{"formula": "copper metavanadate", "sg": "P-1", "case": "biaxial ε∥ = -2.4%, (001) plane", "xc": "HSE06", "largest spin moment on one atom [μB]": 0.768, "energy relative to the unstrained cell [meV/atom]": 5.482, "mean in-plane stress, positive in tension [GPa]": -2.693, "observed": "unstrained CuV2O6 (triclinic, P-1): ordered moment 0.7 μB (for Cu, 0 K, powder neutron diffraction with NMR extrapolation)"}
{"formula": "manganese(II) perrhenate", "sg": "P-3m1", "case": "biaxial ε∥ = +1.5%, (0001) plane", "xc": "PBEsol+SOC", "remark": "not the ground state", "largest spin moment on one atom [μB]": 4.371, "largest orbital moment on one atom, in size [μB]": 0.016}